AgRuF$_{7}$ in Cm | DFT-r2SCAN | volume: 18.5 Å³ per atom; vs expt.: AgRuF7 (P21/c): volume = 14.41 Å³/atom (diffraction)
NaCuO in I4/mmm | DFT-r2SCAN | volume: 14.9 Å³ per atom; vs expt.: volume = 15.27 Å³/atom (diffraction)
ReMn3H2 in P-3m1, no spin | DFT-PBE | volume: 8.5 Å³ per atom
ZrMn$_{4}$Al$_{8}$ in I4/mmm | DFT-r2SCAN | volume: 14.9 Å³ per atom
HfAsTe in Immm | r2SCAN+rVV10 | volume: 22.2 Å³ per atom
CuBr in Cmme | HSE06+D3 | volume: 24.0 Å³ per atom; vs expt.: CuBr (F-43m): volume = 23.09 Å³/atom (diffraction)
Mg$_{4}$S$_{5}$O$_{18}$ in P-1 | r2SCAN+rVV10 | volume: 11.4 Å³ per atom
Cs$_{3}$InH$_{6}$ in C2/m | DFT-r2SCAN | volume: 21.9 Å³ per atom
LaICl$_{3}$ in P2$_{1}$/m | r2SCAN+rVV10 | volume: 30.5 Å³ per atom
CoSbO$_{4}$ in F222 | r2SCAN+U | volume: 12.1 Å³ per atom
SiO2N in R-3 | DFT-r2SCAN | volume: 16.4 Å³ per atom
Pb$_{3}$Bi$_{2}$Sn$_{3}$S$_{9}$ in R3m | r2SCAN+rVV10 | volume: 25.5 Å³ per atom
NaCuHf$_{2}$Se$_{5}$ in Cmcm | DFT-PBE | volume: 24.4 Å³ per atom; vs expt.: volume = 23.10 Å³/atom (diffraction)
Fe$_{2}$Be$_{3}$Zn in P6$_{3}$/mmc | DFT-PBE | volume: 9.7 Å³ per atom
Y2MgAl3 in R-3m | DFT-r2SCAN | volume: 21.4 Å³ per atom
SnP6S in Cm | optB86b-vdW | volume: 20.6 Å³ per atom